Computed values

| crystal | symmetry | system | experiment | theory | remark | result |
|---|---|---|---|---|---|---|
| Ba2Zn4AlGaIn2 | Amm2 | - | - | BEEF-vdW | - | volume 25.3 Å³ per atom |
| NiAs-type aluminum arsenide | P63/mmc, hexagonal | - | AlAs (F-43m): volume 22.67 Å³/atom (diffraction) | r²SCAN | - | volume 18.1 Å³ per atom |
| Cs4H3Br | Pmmm | - | - | HISS+SOC | - | computed band gap 3.85 eV |
| cobalt monoboride | Pnma, orthorhombic | - | band gap 0 eV (a metal, no gap) | TPSS | - | computed band gap 0.00 eV |
| NiFe2V | R-3m, rhombohedral | - | - | MACE-MPA-0 (machine-learned potential) | - | formation energy 0.07 eV per atom |
| Al2SeS | Cm | - | - | LDA | - | computed band gap 1.36 eV |
| CdBaOSe | P63mc, hexagonal | - | - | r2SCAN+D4 | - | mean electron effective mass 0.22 electron masses |
| 2H-aluminum nitride | - | -1% uniaxial deformation along [0001] | unstrained AlN (P63mc): electron mobility 426 cm²/(V s); unstrained AlN (wurtzite, P63mc): hole mobility 14 cm²/(V s) (highest value) | PBEsol on HSE06 bands + spin-orbit coupling | - | electron mobility at 300 K (mean over directions) 756.3 cm²/(V s); electron mobility at 300 K (along the stress) 476.5 cm²/(V s); electron mobility at 300 K (across the stress, on average) 896.2 cm²/(V s); hole mobility at 300 K (mean over directions) 77.03 cm²/(V s); hole mobility at 300 K (along the stress) 164.7 cm²/(V s); hole mobility at 300 K (across the stress, on average) 33.20 cm²/(V s) |
| AlBAs2 | P-4m2, tetragonal | (001) biaxial strain, ε = -1% | - | GGA-PBEsol | - | lowest optical phonon at the zone centre (negative if imaginary) 114.7 cm⁻¹; mean lattice thermal conductivity at 300 K 76.44 W/(m K); lattice thermal conductivity across the c axis at 300 K 81.16 W/(m K); lattice thermal conductivity along the c axis at 300 K 67.02 W/(m K); mean lattice thermal conductivity at 300 K with a single isotope of each element 77.45 W/(m K) |
| ordered Sn0.5Ge0.5 | P63mc, hexagonal | +1% uniaxial deformation along [0001] | - | mBEEF | - | density of states within about 0.2 eV of the Fermi level 0.021 states/eV per atom |
| Ag5Ba2AsSe5S | Cm, monoclinic | - | - | r²SCAN | - | mean electron effective mass 0.53 electron masses |
| Bi2ZnK2Cs2 | R-3m, rhombohedral | - | - | HSE | - | density 3.881 g/cm³; mean distance to the nearest neighbour 3.246 Å; lattice constant a 6.473 Å; lattice constant c 29.27 Å; mean distance from Bi to its nearest neighbour 2.577 Å |
| B4NAs3 | Amm2, orthorhombic | - | - | SevenNet-0 (machine-learned potential) | - | volume 12.2 Å³ per atom |
| ordered Hg0.75Zn0.25Se | R3m, rhombohedral | (11-20) biaxial strain, ε = +2% | - | r2SCAN+D4 | - | energy relative to the unstrained cell 5.588 meV/atom; mean in-plane stress, positive in tension 1.633 GPa |
| AlNi2Pd | P4/mmm, tetragonal | -1% uniaxial deformation along [001] | - | EAM (force field) | - | energy relative to the unstrained cell 0.178 meV/atom; uniaxial stress, positive in tension -0.412 GPa |
| PNO | I212121, orthorhombic | -0.8% uniaxial deformation along [100] | - | LMBJ | - | computed band gap 7.26 eV |
| zinc-blende beryllium telluride | - | +0.5% uniaxial deformation along [001] | - | vdW-DF3-opt2 | - | volume 22.2 Å³ per atom |
| CsHPo | Amm2, orthorhombic | - | - | HSE | - | computed band gap 0.00 eV |
| Ca4SeSF4 | C2/m, monoclinic | - | - | GGA-PBEsol | - | mean electron effective mass 0.59 electron masses |
| ZnAt2 | I-42d, tetragonal | - | - | GGA-PBEsol | - | hole mass (harmonic mean over directions) 0.378 m_e; shear modulus (Hill average) 6.62 GPa; Young's modulus (Hill average) 16.38 GPa; elastic constant C11 15.84 GPa; elastic constant C12 3.53 GPa; elastic constant C13 10.51 GPa |
| IrNaS2 | R3m, rhombohedral | - | - | r²SCAN | - | volume 18.2 Å³ per atom |
| Na2PtI6 | R-3 | -3% uniaxial strain along [11-20] | - | HSE06+D3(BJ) | without LO-TO splitting | highest zone-center phonon frequency 191 cm⁻¹ |
| CuPtF6 | R-3 | -2% uniaxial strain along [0001] | - | GGA-PBEsol | - | lowest optical phonon at the zone centre (negative if imaginary) 123.6 cm⁻¹ |
| Zn2CdMgBa2Se6 | C2/m, monoclinic | (010) biaxial strain, ε = +1.6% | - | GGA-PBEsol | - | lowest optical phonon at the zone centre (negative if imaginary) 35.56 cm⁻¹; mean electronic relative permittivity 6.959; long-wavelength refractive index (mean over directions) 2.638 |